Relaxed structures from a DFT study of Cd on Zr's site in ZrO2 (Pca21)

They can include metastable forms and reference structures, such as a clean host or a free molecule. Learned potentials proposed many of the starting structures, and made any amorphous part.

A periodic cell (CdO64Zr31, charge +1, atomic moments summing to 0.9 μB), relaxed in r2SCAN with forces of up to 0.59 eV/Å left:
96
Lattice="10.5722 0 0 5.2861 -10.1442 0 5.2861 0 -10.1948" pbc="T T T"
Zr 13.331 -1.219 -10.185
Zr 13.46 -6.076 -10.082
O 12.136 -7.861 -9.574
O 11.951 -0.186 -8.954
O 19.82 -9.995 -8.908
O 14.638 -9.936 -8.944
O 17.278 -5.251 -8.908
O 11.961 -5.22 -8.873
O 14.635 -4.855 -8.919
O 9.312 -4.807 -8.929
O 6.723 -0.254 -8.876
O 16.609 -7.931 -8.41
O 8.707 -7.249 -8.395
O 5.985 -2.893 -8.37
O 11.288 -2.868 -8.406
O 8.638 -2.158 -8.352
O 13.914 -2.204 -8.357
O 11.44 -7.821 -8.32
O 13.976 -7.207 -8.243
Zr 13.127 -9.043 -7.659
Zr 18.36 -8.978 -7.697
Zr 7.737 -3.838 -7.655
Zr 10.423 -1.194 -7.679
Zr 5.133 -1.143 -7.708
Zr 15.751 -6.257 -7.623
Zr 10.325 -6.079 -7.621
Zr 13.048 -3.858 -7.605
O 14.477 -9.957 -6.38
O 9.191 -9.939 -6.393
O 9.139 -4.853 -6.358
O 14.443 -4.886 -6.372
O 6.534 -0.18 -6.384
O 11.826 -0.189 -6.425
O 6.524 -5.257 -6.35
O 11.772 -5.239 -6.339
O 9.878 -7.261 -5.889
O 4.597 -2.196 -5.851
O 7.246 -7.979 -5.811
O 12.525 -7.974 -5.829
O 15.205 -7.251 -5.784
O 7.223 -2.881 -5.807
O 12.503 -2.894 -5.808
O 9.888 -2.188 -5.835
Zr 13.421 -1.208 -5.177
Zr 10.761 -8.952 -5.142
Zr 16.036 -8.983 -5.119
Zr 8.092 -6.284 -5.097
Zr 13.381 -6.264 -5.118
Zr 5.448 -3.888 -5.104
Zr 10.728 -3.872 -5.057
Zr 8.113 -1.196 -5.107
O 9.364 -9.993 -3.872
O 12.002 -0.244 -3.916
O 14.664 -9.975 -3.845
O 6.72 -5.278 -3.822
O 12.006 -5.28 -3.809
O 9.366 -4.941 -3.816
O 14.638 -4.893 -3.835
O 6.713 -0.212 -3.836
O 11.248 -7.969 -3.292
O 8.634 -7.304 -3.281
O 13.939 -7.293 -3.315
O 3.355 -2.198 -3.302
O 8.668 -2.245 -3.317
O 6.049 -8.007 -3.194
O 5.998 -2.919 -3.248
O 11.275 -2.907 -3.241
Zr 7.831 -9.11 -2.727
Zr 13.022 -8.969 -2.596
Zr 5.124 -6.277 -2.593
Zr 7.782 -3.92 -2.572
Zr 13.067 -3.894 -2.57
Zr 5.133 -1.219 -2.561
Zr 10.403 -6.274 -2.541
Zr 10.409 -1.195 -2.549
O 14.264 -10.103 -1.384
O 1.336 -0.158 -1.381
O 9.136 -9.924 -1.301
O 6.585 -5.374 -1.252
O 11.8 -5.283 -1.263
O 3.893 -4.849 -1.285
O 9.21 -4.835 -1.272
O 6.447 -0.195 -1.283
O 12.443 -7.927 -0.774
O 4.532 -7.136 -0.788
O 9.628 -7.324 -0.725
O 1.954 -2.884 -0.73
O 7.228 -2.94 -0.744
O 4.582 -2.175 -0.718
O 9.897 -2.154 -0.699
Cd 5.229 -9.053 -0.22
Zr 10.736 -8.967 -0.034
Zr 13.375 -6.251 -0.014
Zr 5.453 -3.889 -0.041
Zr 10.778 -3.854 -0.021
Zr 2.78 -1.155 -0.015

A periodic cell (CdO64Zr31, charge +2), relaxed in HSE06 with forces of up to 0.19 eV/Å left:
96
Lattice="10.5722 0 0 5.2861 -10.1442 0 5.2861 0 -10.1948" pbc="T T T"
Cd 10.717 -9.079 -10.174
Zr 16.104 -9.122 -10.175
Zr 18.583 -6.232 -10.155
Zr 10.705 -3.879 -10.181
Zr 16.042 -3.865 -10.185
Zr 13.345 -6.022 -10.044
O 14.667 -9.976 -8.916
O 19.852 -10.041 -8.853
O 17.289 -5.249 -8.891
O 9.324 -4.88 -8.921
O 14.67 -4.907 -8.895
O 11.992 -0.207 -8.932
O 11.969 -5.181 -8.829
O 6.773 -0.213 -8.842
O 16.588 -7.923 -8.444
O 11.527 -7.745 -8.44
O 8.741 -7.309 -8.433
O 6.006 -2.878 -8.382
O 11.281 -2.865 -8.375
O 8.656 -2.2 -8.38
O 13.946 -2.249 -8.383
O 13.864 -7.261 -8.346
Zr 18.367 -8.988 -7.662
Zr 13.12 -9.042 -7.599
Zr 15.71 -6.282 -7.588
Zr 10.349 -6.142 -7.588
Zr 7.749 -3.845 -7.634
Zr 13.051 -3.832 -7.56
Zr 5.131 -1.175 -7.648
Zr 10.417 -1.213 -7.629
O 6.476 -5.244 -6.357
O 9.118 -4.891 -6.36
O 14.406 -4.926 -6.356
O 6.504 -0.164 -6.351
O 11.803 -0.171 -6.396
O 9.158 -9.958 -6.35
O 14.456 -9.99 -6.347
O 11.757 -5.231 -6.303
O 7.214 -7.938 -5.872
O 9.866 -7.283 -5.897
O 4.565 -2.225 -5.858
O 12.517 -7.964 -5.815
O 15.155 -7.289 -5.816
O 7.212 -2.863 -5.826
O 12.486 -2.858 -5.813
O 9.861 -2.209 -5.83
Zr 16.057 -8.977 -5.091
Zr 10.756 -8.939 -5.098
Zr 8.097 -6.292 -5.1
Zr 13.369 -6.28 -5.086
Zr 5.455 -3.88 -5.103
Zr 8.111 -1.204 -5.069
Zr 13.409 -1.195 -5.123
Zr 10.736 -3.851 -5.047
O 12.027 -0.204 -3.88
O 9.388 -10.009 -3.837
O 14.686 -9.983 -3.827
O 6.748 -5.263 -3.809
O 12.018 -5.26 -3.78
O 9.376 -4.907 -3.822
O 14.655 -4.894 -3.84
O 6.73 -0.195 -3.812
O 8.744 -7.328 -3.398
O 6.107 -7.954 -3.25
O 11.318 -7.936 -3.295
O 13.995 -7.306 -3.269
O 6.027 -2.917 -3.269
O 3.382 -2.227 -3.3
O 8.677 -2.237 -3.288
O 11.305 -2.878 -3.245
Zr 7.883 -9.065 -2.667
Zr 5.161 -6.237 -2.664
Zr 13.069 -9.001 -2.569
Zr 10.428 -6.234 -2.63
Zr 5.15 -1.23 -2.557
Zr 7.789 -3.881 -2.545
Zr 13.071 -3.881 -2.526
Zr 10.449 -1.15 -2.519
O 9.251 -10.027 -1.302
O 14.359 -10.044 -1.333
O 3.841 -4.963 -1.266
O 9.153 -4.927 -1.265
O 6.54 -0.259 -1.269
O 1.389 -0.165 -1.347
O 6.452 -5.385 -1.192
O 11.73 -5.301 -1.234
O 8.157 -7.812 -0.862
O 12.452 -7.935 -0.758
O 9.565 -7.465 -0.779
O 4.598 -7.268 -0.811
O 4.572 -2.24 -0.752
O 7.236 -2.97 -0.711
O 1.953 -2.906 -0.712
O 9.893 -2.194 -0.73
Zr 2.818 -1.173 -0.011
Zr 8.125 -1.229 0.001

A periodic cell (CdO64Zr31, charge +2), relaxed in DD-RSH-CAM with forces of up to 0.10 eV/Å left:
96
Lattice="10.5722 0 0 5.2861 -10.1442 0 5.2861 0 -10.1948" pbc="T T T"
Cd 10.706 -9.118 -10.172
Zr 16.1 -9.111 -10.158
Zr 10.704 -3.88 -10.171
Zr 16.043 -3.857 -10.175
Zr 8.105 -1.178 -10.189
Zr 13.401 -1.237 -10.184
Zr 18.58 -6.236 -10.139
Zr 13.361 -6.022 -10.032
O 14.688 -9.993 -8.902
O 17.307 -5.231 -8.887
O 9.337 -4.885 -8.913
O 14.691 -4.924 -8.897
O 12.008 -0.188 -8.929
O 19.858 -10.064 -8.834
O 11.984 -5.188 -8.818
O 6.802 -0.197 -8.83
O 16.604 -7.909 -8.461
O 11.485 -7.751 -8.43
O 8.744 -7.314 -8.441
O 13.875 -7.278 -8.371
O 6.016 -2.856 -8.401
O 11.295 -2.852 -8.4
O 13.958 -2.277 -8.408
O 8.67 -2.22 -8.398
Zr 18.371 -8.978 -7.651
Zr 13.131 -9.033 -7.583
Zr 15.703 -6.299 -7.584
Zr 10.33 -6.123 -7.564
Zr 7.741 -3.837 -7.625
Zr 5.133 -1.18 -7.631
Zr 10.419 -1.224 -7.62
Zr 13.049 -3.833 -7.548
O 6.443 -5.227 -6.351
O 9.083 -4.906 -6.352
O 14.375 -4.949 -6.355
O 11.779 -0.152 -6.398
O 9.134 -9.973 -6.335
O 14.433 -10.013 -6.34
O 11.723 -5.205 -6.289
O 6.48 -0.142 -6.345
O 7.199 -7.918 -5.888
O 9.849 -7.296 -5.916
O 4.544 -2.249 -5.883
O 9.843 -2.231 -5.852
O 12.504 -7.942 -5.833
O 15.138 -7.312 -5.833
O 7.191 -2.841 -5.848
O 12.467 -2.834 -5.837
Zr 16.057 -8.973 -5.083
Zr 10.753 -8.931 -5.09
Zr 8.089 -6.301 -5.086
Zr 13.367 -6.288 -5.07
Zr 5.45 -3.874 -5.096
Zr 8.106 -1.214 -5.057
Zr 13.41 -1.2 -5.108
Zr 10.734 -3.837 -5.024
O 12.049 -0.182 -3.884
O 9.409 -10.02 -3.822
O 14.706 -10 -3.822
O 6.761 -5.252 -3.796
O 12.041 -5.245 -3.767
O 9.398 -4.924 -3.817
O 14.679 -4.911 -3.838
O 6.751 -0.179 -3.806
O 8.769 -7.346 -3.419
O 6.126 -7.936 -3.265
O 11.34 -7.912 -3.319
O 14.018 -7.322 -3.276
O 6.042 -2.896 -3.295
O 11.325 -2.856 -3.263
O 8.694 -2.257 -3.313
O 3.4 -2.243 -3.319
Zr 7.9 -9.067 -2.665
Zr 5.17 -6.233 -2.651
Zr 13.068 -8.994 -2.556
Zr 10.443 -6.231 -2.624
Zr 7.794 -3.874 -2.54
Zr 13.082 -3.875 -2.508
Zr 5.154 -1.235 -2.539
Zr 10.453 -1.16 -2.512
O 1.387 -0.167 -1.355
O 14.341 -10.069 -1.333
O 9.233 -10.038 -1.286
O 3.82 -4.973 -1.262
O 9.14 -4.927 -1.261
O 6.521 -0.238 -1.261
O 6.444 -5.37 -1.182
O 11.718 -5.283 -1.225
O 8.175 -7.784 -0.89
O 12.448 -7.92 -0.774
O 9.575 -7.465 -0.805
O 4.603 -7.29 -0.816
O 4.56 -2.262 -0.772
O 1.939 -2.887 -0.727
O 7.219 -2.947 -0.739
O 9.879 -2.207 -0.747
